Calculated properties

Formula; Space group; System; experiment; Functional; Remark; Result
Al3Ga3PSb5; P3m1; -; -; PET-OMAD-S (machine-learned potential); -; "elastic constant C44 24.35 GPa; Poisson's ratio (Hill average) 0.279; Vickers hardness (empirical estimate) 4.105 GPa; longitudinal speed of sound in a polycrystal 4.341 km/s; transverse speed of sound in a polycrystal 2.405 km/s; elastic Debye temperature 264.6 K"
B2 AlNi; -; -; C44 = 112 GPa (B2, single crystal, 298 K), Poisson's ratio = 0.318 (ultrasonic pulse-echo); MS2; -; "elastic constant C44 136.5 GPa; Poisson's ratio (Hill average) 0.301; longitudinal speed of sound in a polycrystal 6.878 km/s; transverse speed of sound in a polycrystal 3.668 km/s; elastic Debye temperature 537.5 K"
SSn2Te; P4/mmm; on the lattice of Pb2TeS; -; rev-vdW-DF2; -; "elastic constant C44 15.73 GPa; Poisson's ratio (Hill average) 0.204; longitudinal speed of sound in a polycrystal 3.527 km/s; transverse speed of sound in a polycrystal 2.151 km/s; elastic Debye temperature 222.2 K"
InGa2P3; P63mc; -; -; PET-OMat-S+D3(BJ) (machine-learned potential); -; "elastic constant C44 33.66 GPa; Poisson's ratio (Hill average) 0.273; Vickers hardness (empirical estimate) 6.051 GPa; longitudinal speed of sound in a polycrystal 5.417 km/s; transverse speed of sound in a polycrystal 3.026 km/s; elastic Debye temperature 358.2 K"
Al2CTe; R3m; -; -; SevenNet-l3i5 (machine-learned potential); -; elastic constant C44 13.00 GPa
Cd2HgSeTe2; I-4m2; -; -; MACE-MPA-0 (machine-learned potential); -; "elastic constant C44 19.10 GPa; Poisson's ratio (Hill average) 0.335; longitudinal speed of sound in a polycrystal 2.934 km/s; transverse speed of sound in a polycrystal 1.462 km/s; elastic Debye temperature 149.9 K"
beta-InSe; P63/mmc; -; -; PET-OMAD-S+D3(BJ) (machine-learned potential); -; "elastic constant C44 7.38 GPa; Poisson's ratio (Hill average) 0.321"
Cd5HgS3Te3; P3m1; -; -; PET-MAD-S 1.6 (machine-learned potential); -; "elastic constant C44 8.10 GPa; Poisson's ratio (Hill average) 0.377; longitudinal speed of sound in a polycrystal 3.276 km/s; transverse speed of sound in a polycrystal 1.455 km/s; elastic Debye temperature 157.1 K"
HgSeTeZn; R3m; -; -; DFT (PBE); doubtful; "elastic constant C44 14.37 GPa; Poisson's ratio (Hill average) 0.349; longitudinal speed of sound in a polycrystal 3.005 km/s; transverse speed of sound in a polycrystal 1.448 km/s; elastic Debye temperature 155.9 K"
Co3Fe2Ni3; P-4m2; -; -; SevenNet-0 (machine-learned potential); -; elastic constant C44 69.64 GPa
B2 AuMg; Pm-3m; -; -; DFT (PBEsol); -; "elastic constant C44 58.62 GPa; Drude plasma energy (mean over directions) 8.854 eV; resistivity times mean free path, ρλ (mean over directions) 8.677 10⁻¹⁶ Ω m²; Poisson's ratio (Hill average) 0.344"
fluorite-type CoSi2; Fm-3m; -; C44 = 84 GPa (single crystal, 298 K, ultrasonic), Debye temperature = 510 K; DFT (PBEsol); -; "elastic constant C44 93.64 GPa; Poisson's ratio (Hill average) 0.333; longitudinal speed of sound in a polycrystal 7.576 km/s; transverse speed of sound in a polycrystal 3.793 km/s; elastic Debye temperature 545.8 K"